Computed values

Task: estimate the r2SCAN result for orthorhombic zirconium carbide Zr₃C (space group Pnma).
Answer: calculated band gap Eg 0.00 eV

Task: estimate the r2SCAN result for monoclinic Y₆FeNi intermetallic (space group P2₁/m).
Answer: calculated band gap Eg 0.00 eV

Q: What does HSEsol give for orthorhombic cesium thallium niobium selenide Cs₂TlNbSe₄ (space group P2₁2₁2₁)?
A: The calculated band gap Eg is 2.85 eV.

Q: What does r2SCAN give for BaCO3 (space group R-3c)?
A: The calculated band gap Eg is 4.84 eV.

Task: estimate the HSE06 result for cubic yttrium scandium fluoride YScF₆ (space group Fm3̄m).
Answer: calculated band gap Eg 9.37 eV

Q: What does r2SCAN give for monoclinic vanadium nickel silicide VNiSi₂ (space group P2₁)?
A: The calculated band gap Eg is 0.00 eV.

Q: What does r2SCAN give for triclinic Mo₂SiO₅ (space group P1̄)?
A: The calculated band gap Eg is 0.43 eV.

Q: What does r2SCAN give for rhombohedral titanium tungsten nitride TiWN₃ (space group R3̄) (nonmagnetic calculation)?
A: The calculated band gap Eg is 0.00 eV.

Task: estimate the r2SCAN result for orthorhombic magnesium rhodium oxide Mg₂Rh₂O₅ (space group Pbam).
Answer: calculated band gap Eg 1.65 eV

Task: estimate the r2SCAN+rVV10 result for trigonal tin niobium fluoride SnNb₂F₁₂ (space group P3̄) (nonmagnetic calculation).
Answer: calculated band gap Eg 3.71 eV

Q: What does HSE06 give for orthorhombic Cu₂ZnFeAl₃Te₈ (space group Cmm2)?
A: The calculated band gap Eg is 1.07 eV.

Task: estimate the r2SCAN+U+rVV10 result for orthorhombic bismuth iron oxide BiFe₃O₆ (space group P2₁2₁2₁).
Answer: calculated band gap Eg 1.82 eV

Task: estimate the r2SCAN+U result for monoclinic manganese iron fluoride MnFeF₅ (space group P2₁/c).
Answer: calculated band gap Eg 2.14 eV

Q: What does r2SCAN+rVV10 give for monoclinic BiSe₂ (bismuth diselenide) (space group P2₁/m) (nonmagnetic calculation)?
A: The calculated band gap Eg is 0.00 eV.

Q: What does HSE06 give for Tl2SrAs2O7 (space group R-3m)?
A: The calculated band gap Eg is 4.97 eV.

Task: estimate the r2SCAN result for hexagonal hafnium chromium arsenide HfCrAs (space group P6̄2m).
Answer: calculated band gap Eg 0.00 eV

Task: estimate the HSE06 result for orthorhombic lithium tin nitride LiSn₂N₃ (space group Cmc2₁).
Answer: calculated band gap Eg 2.06 eV

Task: estimate the HSE06 result for monoclinic strontium iron fluoride SrFeF₅ (space group C2/c).
Answer: calculated band gap Eg 4.96 eV

Q: What does HSE06 give for trigonal PdAs₂O₆ (palladium(II) metaarsenate) (space group P3̄1m)?
A: The calculated band gap Eg is 3.46 eV.

Q: What does r2SCAN give for trigonal KSmAg₆Sc₃NbO₁₂ (space group P312) (remark: 4f levels left out)?
A: The calculated band gap Eg is 2.07 eV.

Q: What does r2SCAN+U give for tetragonal NaCaFeO₂F₂ (space group P4/nmm)?
A: The calculated band gap Eg is 2.34 eV.

Q: What does B3LYP give for monoclinic Ca₃TbAlTi₃O₁₂ (space group Pc) (remark: 4f levels left out)?
A: The calculated band gap Eg is 4.63 eV.

Task: estimate the HSE06 result for cubic barium palladium hafnium oxide Ba₂PdHfO₆ (space group Fm3̄m).
Answer: calculated band gap Eg 2.90 eV

Q: What does r2SCAN+rVV10 give for monoclinic Nb₂SiO₇ (space group C2/c)?
A: The calculated band gap Eg is 3.55 eV.

Task: estimate the HSE06 with spin-orbit coupling result for stannite Cu2CdSnSe4 (space group I-42m).
Answer: calculated band gap Eg 0.53 eV
In experiments on it, the band gap is 0.94 eV (stannite, direct).

Q: What does HSE06 give for ringwoodite (dimagnesium silicate)?
A: The calculated band gap Eg is 7.05 eV.
Experiment gives Mg2SiO4 (forsterite, Pnma) a band gap of 8.7 eV (300 K, normal-incidence specular reflectance).

Task: estimate the r2SCAN+U result for rhombohedral copper tantalum oxide CuTaO₃ (space group R3̄c).
Answer: calculated band gap Eg 1.58 eV
In experiments on CuTaO3 (R-3c), the band gap is 2.23 eV (powder, diffuse reflectance).

Q: What does HSE06 give for tetragonal rubidium zinc chromium selenide Rb₂ZnCr₂Se₄ (space group P4₂/nnm)?
A: The calculated band gap Eg is 0.37 eV.

Q: What does r2SCAN+rVV10 give for hexagonal Mn₃Se₂S (space group P6̄m2)?
A: The calculated band gap Eg is 1.27 eV.

Q: What does GW (G₀W₀@r2SCAN) give for triclinic Li₂₄Zr₆O₁₉(O₂)₅ (space group P1) (start: r²SCAN)?
A: The calculated band gap Eg is 5.46 eV.

Q: What does r2SCAN+U give for hexagonal titanium tantalum oxide TiTa₃O₆ (space group P6₃22)?
A: The calculated band gap Eg is 0.57 eV.

Task: estimate the r2SCAN result for hexagonal Ba₂NdTi₃H₃O₆ (space group P6₃/mmc) (remark: 4f levels left out).
Answer: calculated band gap Eg 0.00 eV